{"formula": "orthorhombic LiRhF4", "sg": "Cmmm", "case": "+2.4% uniaxial strain parallel to [010]", "xc": "hybrid DFT (HSE06)", "lowest optical phonon at the zone centre (negative if imaginary) [cm⁻¹]": 69.72}
{"formula": "orthorhombic ScGa2AlN4", "sg": "Pmm2", "case": "+1% uniaxial strain parallel to [100]", "xc": "DFT (PBEsol)", "computed band gap [eV]": 2.5}
{"formula": "Cd3Zn2S4Te", "sg": "R3m", "xc": "DFT (r2SCAN)", "lattice constant a [Å]": 4.121, "lattice constant c [Å]": 50.56, "density [g/cm³]": 4.850, "mean distance to the nearest neighbour [Å]": 2.457}
{"formula": "rhombohedral Sb4S3SeTe2", "sg": "R3m", "xc": "DFT-LDA", "remark": "doubtful: it includes the strain energy of another functional's geometry", "formation energy [eV per atom]": -0.2}
{"formula": "SiO2", "sg": "P21", "experimental value": "SiO2 (amorphous): static permittivity = 3.75 (300 K)", "xc": "DFT (r2SCAN)", "static dielectric constant": 4}
{"formula": "rhombohedral Na2SiSO6", "sg": "R3", "xc": "DFT (r2SCAN)", "formation energy [eV per atom]": -1.8}
{"formula": "orthorhombic Na3Li3H4At2", "sg": "C222", "xc": "r²SCAN+D3(BJ)", "formation energy [eV per atom]": -0.7}
{"formula": "hexagonal Nb2CSb", "sg": "P63/mmc", "case": "in the unit cell of Hf2CSb", "xc": "hybrid DFT (HSE06)", "density of states within about 0.2 eV of the Fermi level [states/eV per atom]": 0.560}
{"formula": "orthorhombic Zr3Ru", "sg": "Immm", "xc": "optB86b-vdW", "volume [Å³ per atom]": 20}
{"formula": "tetragonal TaAgCu2", "sg": "P4/mmm", "xc": "hybrid DFT (HSE06)", "density of states within about 0.2 eV of the Fermi level [states/eV per atom]": 0.575, "mean Fermi velocity [10⁵ m/s]": 5.108}
{"formula": "SrPdP", "sg": "P63/mmc", "xc": "PBEsol+SOC", "volume [Å³ per atom]": 21}
{"formula": "c-BAs", "case": "+1.5% uniaxial strain parallel to [001]", "experimental value": "unstrained BAs (zinc blende, F-43m): highest zone-centre phonon = 698 cm⁻¹ (single crystal, 294 K, Raman spectroscopy)", "xc": "GFN1-xTB (tight binding)", "remark": "without LO-TO splitting", "highest zone-center phonon [cm⁻¹]": 696}